Formula  Symmetry  Functional  Cell volume per atom [Å³ per atom]  experiment
In-Bi compound InBi  P4/nmm, No. 129  PET-OMAD-S (machine-learned potential)  29.0  volume = 29.88 Å³/atom (diffraction)